First-principles data

Compound; Space group; Case; experiment; Functional; Remark; Calculated lowest direct bandgap [eV]
2H-MoTe2; P63/mmc; +2% biaxial strain in the (0001) plane, other dimensions held; unstrained MoTe2 (P63/mmc): smallest direct gap = 1.06 eV (spectroscopic ellipsometry); HSE06@PBE; -; 1.335
NaSbBr₂Cl₂; Pm; +3% (100) biaxial strain; -; PBE0@PBE; -; 3.684
Mg3ZnO4; C2/m; -; -; GW (G0W0@PBE); -; 5.912
BN; Fmm2; -3% uniaxial strain along [001]; BN (hexagonal (layered), P63/mmc): smallest direct gap = 6.42 eV (film, 300 K, photocurrent excitation spectroscopy); GW (G0W0@PBEsol); -; 6.331
orthorhombic MgGeN2; Pna21; -; MgGeN2 (Pna21): band gap = 4.28 eV (film, optical transmittance); HSE06@PBE; -; 3.874
CaMgPI; R3m; -; -; HSE06@PBE; -; 3.146
rubidium hydroxide; Cmcm; -; -; PBE0@PBE; -; 5.409
InBP₂; R3m; +2.4% (0001) biaxial strain, out-of-plane dimension fixed; -; DFT (PBE); doubtful: the gap is so narrow that the bands may be crossed or inverted; 0.074
Li₂CdZnF₆; R3; +2.4% [112̄0] uniaxial strain, lateral dimensions fixed; -; GLLB-SC; -; 7.289
AlB3N4; Amm2; -; -; HSE06 hybrid DFT; -; 4.219
MgZnSeTe; Pmm2; -; -; HSE06 hybrid DFT; -; 2.227
elpasolite Cs2KInF6; Fm-3m; +4.5% shear strain between [110] and [001]; -; HSE06@PBE; -; 7.669